Au2BiInO4 (P-3m1) by MACE-MPA-0 (machine-learned potential) (remark: without LO-TO splitting) -> top zone-centre optical mode 545 cm⁻¹
Cd4SSe2Te (P3m1) by Stillinger-Weber (force field) (remark: without LO-TO splitting) -> top zone-centre optical mode 352 cm⁻¹
germanium carbide, nanosheet, uniaxial Δa/a$_0$ = +1.6%, with a the shortest lattice vector by DFT (PBEsol) (remark: without LO-TO splitting) -> top zone-centre optical mode 851 cm⁻¹
tetragonal Li$_2$SrSnS$_4$ (No. 121) by r2SCAN meta-GGA (remark: without LO-TO splitting) -> top zone-centre optical mode 365 cm⁻¹
wurtzite AlN (P63mc), -1.6% biaxial strain in the (0001) plane by AM05 (remark: without LO-TO splitting) -> top zone-centre optical mode 731 cm⁻¹; vs experiment: AlN (F-43m): highest zone-centre phonon = 646 cm⁻¹ (film, infrared spectroscopic ellipsometry)
tetragonal Ba$_3$Y$_2$O$_5$F$_2$ (No. 139) by SevenNet-0 (machine-learned potential) (remark: without LO-TO splitting) -> top zone-centre optical mode 644 cm⁻¹
cubic cadmium oxide (No. 216), +2% biaxial strain in (110), no Poisson relaxation by DFT-LDA (remark: without LO-TO splitting) -> top zone-centre optical mode 330 cm⁻¹; vs experiment: unstrained CdO (rocksalt, Fm-3m): highest zone-centre phonon = 262 cm⁻¹ (infrared measurements)
rhombohedral MnB$_2$VO$_6$ (No. 148) by MACE-MPA-0 (machine-learned potential) (remark: without LO-TO splitting) -> top zone-centre optical mode 1084 cm⁻¹
trigonal ordered HfS$_{0.5}$Se$_{1.5}$ (No. 156) by PBE+D3(BJ) (remark: without LO-TO splitting) -> top zone-centre optical mode 301 cm⁻¹
dhcp Al (P63/mmc) by DFT-LDA (remark: without LO-TO splitting) -> top zone-centre optical mode 325 cm⁻¹
tetragonal CaPd$_2$As$_2$ (No. 139), +3% biaxial strain in (001), no Poisson relaxation by DFT (PBE) (remark: without LO-TO splitting) -> top zone-centre optical mode 192 cm⁻¹
Si3C5 (P-43m) by PET-OMat-S (machine-learned potential) (remark: without LO-TO splitting) -> top zone-centre optical mode 877 cm⁻¹
rhombohedral ScGaO$_3$ (No. 155) by MACE-MPA-0 (machine-learned potential) (remark: without LO-TO splitting) -> top zone-centre optical mode 628 cm⁻¹
L10 iron platinum, ε$_{biax}$ = -0.5% in the (001) plane by MEAM (force field) (remark: without LO-TO splitting) -> top zone-centre optical mode 224 cm⁻¹
ordered InSe$_{0.5}$S$_{0.5}$, nanosheet by MACE-MPA-0 (machine-learned potential) (remark: without LO-TO splitting) -> top zone-centre optical mode 260 cm⁻¹
Al5PAs4 (R3m) by GFN1-xTB (tight binding) (remark: without LO-TO splitting) -> top zone-centre optical mode 418 cm⁻¹
ordered W$_{0.5}$Mo$_{0.5}$Te$_2$, nanosheet by MACE-MPA-0 (machine-learned potential) (remark: without LO-TO splitting) -> top zone-centre optical mode 252 cm⁻¹
trigonal GaAlBN$_3$ (No. 156) by MACE-MPA-0 (machine-learned potential) (remark: without LO-TO splitting) -> top zone-centre optical mode 1097 cm⁻¹
tetragonal Hf$_2$Rh (No. 140) by BLYP (remark: without LO-TO splitting) -> top zone-centre optical mode 202 cm⁻¹
NiSi2 (Fm-3m) by DFT (PBE) (remark: without LO-TO splitting) -> top zone-centre optical mode 312 cm⁻¹
rhombohedral ordered In$_{0.8}$Ga$_{0.2}$N (No. 166) by PET-MAD-S 1.6 (machine-learned potential) (remark: without LO-TO splitting) -> top zone-centre optical mode 579 cm⁻¹
InAl3As3Sb (Ima2) by SevenNet-0 (machine-learned potential) (remark: without LO-TO splitting) -> top zone-centre optical mode 316 cm⁻¹
trigonal PtZnGe$_2$ (No. 164) by SevenNet-0 (machine-learned potential) (remark: without LO-TO splitting) -> top zone-centre optical mode 242 cm⁻¹
orthorhombic CsLiO (No. 63) by DFT (PBEsol) (remark: without LO-TO splitting) -> top zone-centre optical mode 815 cm⁻¹
AuInTe2 (R-3m) by SevenNet-l3i5 (machine-learned potential) (remark: without LO-TO splitting) -> top zone-centre optical mode 100 cm⁻¹
ZrRuN (Pmn21) by MACE-MPA-0 (machine-learned potential) (remark: without LO-TO splitting) -> top zone-centre optical mode 349 cm⁻¹
monoclinic ordered MgSn$_{0.5}$Ge$_{0.5}$N$_2$ (No. 7) by PET-MAD-S 1.6+D3(BJ) (machine-learned potential) (remark: without LO-TO splitting) -> top zone-centre optical mode 740 cm⁻¹
hexagonal lithium bromide (No. 194), ε$_{biax}$ = -2% in the (10$\bar{1}$0) plane by DFT (PBE) (remark: doubtful; without LO-TO splitting) -> top zone-centre optical mode 399 cm⁻¹; vs experiment: LiBr (Fm-3m): highest zone-centre phonon = 170 cm⁻¹ (film, far-infrared transmission)
monoclinic VTi$_2$NiSi$_4$ (No. 6) by PET-OMat-S (machine-learned potential) (remark: without LO-TO splitting) -> top zone-centre optical mode 458 cm⁻¹
rhombohedral ordered Cd$_{0.5}$Hg$_{0.5}$S$_{0.5}$Te$_{0.5}$ (No. 160), at 1 GPa by r2SCAN meta-GGA (remark: without LO-TO splitting) -> top zone-centre optical mode 262 cm⁻¹
trigonal ordered Hf$_{0.25}$Zr$_{0.75}$Se$_2$ (No. 164), ε$_{biax}$ = +0.8% in the (0001) plane by GFN1-xTB (tight binding) (remark: doubtful: it relaxed to a cell whose proportions differ from the given one's by over 8%; without LO-TO splitting) -> top zone-centre optical mode 213 cm⁻¹
trigonal zinc silicon nitride (No. 156), +3% biaxial strain in (11$\bar{2}$0), no Poisson relaxation by DFT (PBE) (remark: without LO-TO splitting) -> top zone-centre optical mode 932 cm⁻¹